Calculated properties

| Crystal | Symmetry | Case | lab value | Functional | Remark | Result |
|---|---|---|---|---|---|---|
| TeAsBr | P63mc, no. 186 | in the TeAsCl lattice | - | rVV10 | - | computed lowest direct bandgap 0.666 eV |
| Ba2CN2Cl2 | C2/m, no. 12 | - | - | DFT-LDA | - | formation energy -2.0 eV per atom |
| FeCaOS | P21, no. 4 | - | FeCaOS (P63mc): volume 17.29 Å³/atom (293 K, diffraction) | PET-OMat-S+D3(BJ) (machine-learned potential) | - | volume 18 Å3/atom |
| B2NP | P-4m2, no. 115 | - | - | LAK | - | volume 9 Å3/atom |
| Pd-Mg-Cd compound Pd9Mg2Cd | P-3m1, no. 164 | - | - | MS-B86bl | - | volume 15 Å3/atom |
| Ag2Ba4AsP | P2/m, no. 10 | - | - | GGA-PBEsol | without LO-TO splitting | ω_max(Γ) 192 cm⁻¹ |
| rock-salt ScN | Fm-3m | +3% uniaxial strain along [111] | - | GGA-PBEsol | - | lowest Γ-point phonon frequency excluding acoustic modes (imaginary reported as negative) 279.5 cm⁻¹ |
| CsZn4P3 (cesium zinc phosphide) | P4/mmm, no. 123 | - | - | PBEsol+D3(BJ) | - | computed Eg 0.1 eV |
| HgCdZnMgSe4 | I-4, no. 82 | - | - | DFT-LDA | - | volume 26 Å3/atom |
| SrMgAgSn2 | I-4m2 | +1.5% uniaxial strain along [001] | - | AM05 | - | volume 26 Å3/atom |
| InAl4SbAs4 | Imm2 | +0.5% biaxial strain in the (001) plane | - | HSE | - | computed lowest direct bandgap 1.642 eV |
| Y-Hf-Pt-Ga compound YHfPt4Ga2 | P-6m2, no. 187 | - | - | r²SCAN | - | volume 18 Å3/atom |
| HfRuNiZn | Pmmm | - | - | PET-OMat-S (machine-learned potential) | - | formation energy -0.4 eV per atom |
| YNbSe4 | C2/c | -1% biaxial strain in the (010) plane | - | r²SCAN | - | lowest Γ-point phonon frequency excluding acoustic modes (imaginary reported as negative) 55.17 cm⁻¹ |
| Zn5MgTe2Se4 | Cm, no. 8 | - | - | r2SCAN+D3(BJ) | - | direction-averaged hole mass mh (harmonic mean) 0.393 mₑ |
| Lu2SiSe | R-3m, no. 166 | - | - | r²SCAN | - | volume 23 Å3/atom |